* 4H-GeC, biaxially strained by -1% in the (0001) plane: PBEsol lowest zone-center optical phonon frequency (negative if imaginary) 117.2 cm⁻¹
* WTi3O8 (space group P2/m, monoclinic): PBEsol shear modulus (VRH average) 103.1 GPa, polycrystalline Young's modulus (Hill) 270.1 GPa
* NaLi3C2O6 (space group C2/m), at 12 GPa: PBE average volume per atom 8.5 Å³/atom
* LaLuAl2O6 (space group Pm, monoclinic): PBE (remark: doubtful: it includes the strain energy of another functional's geometry) formation enthalpy -2.98 eV per atom
* NiFeO3 (space group R32, rhombohedral): revPBE formation enthalpy -0.94 eV per atom
* ordered Mg0.6Zn0.4O (space group C2/m, monoclinic), uniaxially strained by -1.5% along [001]: PBEsol calculated direct gap Eg,dir 2.889 eV
* GaAlB2N4 (space group Cm), -1% biaxial strain in the (100) plane: MACE-MPA-0 (machine-learned potential) energy relative to the unstrained structure 2.603 meV per atom, avg. in-plane stress (+ = tension) -5.050 GPa
* rutile TiO2 (space group P42/mnm, tetragonal): PET-OMAD-S+D3(BJ) (machine-learned potential) average volume per atom 10.2 Å³/atom [measured: volume 10.41 Å³/atom (diffraction)]
* wurtzite LiF, (11-20)-plane biaxial strain: +2%, cell clamped out of plane: GLLB-SC calculated direct gap Eg,dir 13.41 eV [measured: unstrained LiF (Fm-3m): band gap 13.6 eV (direct)]
* rock-salt ZrB (space group Fm-3m): PET-OMat-S (machine-learned potential) average volume per atom 14.8 Å³/atom
* GaAl2B2N5 (space group R3m, rhombohedral), constrained to the InAl2B2N5 lattice: LDA calculated energy band gap 2.54 eV
* CrTi4NbN6 (space group P-3m1, trigonal): optB86b-vdW total magnetic moment per atom 0.17 μ_B/atom
* Mn3Ir (space group P63/mmc, hexagonal), uniaxially strained by +4.5% along [1-100], zero transverse strain: SevenNet-0 (machine-learned potential) energy relative to the unstrained structure 30.47 meV per atom, stress along the uniaxial loading direction (positive for tension) 17.46 GPa
* LiAgF2 (space group I-42d, tetragonal): SevenNet-0+D3(BJ) (machine-learned potential) (remark: doubtful: it relaxed to a cell whose proportions differ from the given one's by over 8%) formation enthalpy -1.90 eV per atom
* ordered In0.5Al0.5Sb (space group F-43m, cubic): PBEsol calculated energy band gap 0.48 eV
* rock-salt LaAs (space group Fm-3m, cubic), at 4 GPa: PET-OMat-S (machine-learned potential) average volume per atom 28.1 Å³/atom [measured: LaAs (Fm-3m) at ambient pressure: volume 29.09 Å³/atom (diffraction)]